Volume: theory against experiment

SnN7H16Se3 (P-1). Calculations give 10.65 Å³/atom with r2SCAN+rVV10. In the lab it is 11.04 Å³/atom (293 K, diffraction).

EuAuIn2 (Cmcm). Calculations give 25.16 Å³/atom with DFT-PBE and 24.49 Å³/atom with DFT-r2SCAN. Experiment gives 24.37 Å³/atom (diffraction).

NdBO3 (P-1). Calculations give 12.42 Å³/atom with PBE0, 11.89 Å³/atom with r2SCAN+rVV10 and 12.22 Å³/atom with DFT-r2SCAN. Experiment gives 12.10 Å³/atom (293 K, diffraction).

C9H14ClNO4 (P-1). Calculations give 8.78 Å³/atom with r2SCAN+rVV10. In the lab it is 9.43 Å³/atom (293 K, diffraction).